In experiments on ZnSe (F-43m), the volume is 22.55 Å³/atom (diffraction).
Q: What does AFQMC give for zincblende zinc selenide (single point on the r2SCAN geometry) (remark: in a supercell of 8 atoms, carried to the infinite crystal by the RPA)?
A: The cell volume per atom is 22.8 A^3/atom.

In experiments on GaNb4S8 (F-43m), a = 9.987 Å (50 K, diffraction).
Task: estimate the HSE06 result for GaNb4S8 (space group F-43m).
Answer: unit cell dimension a 9.986 angstrom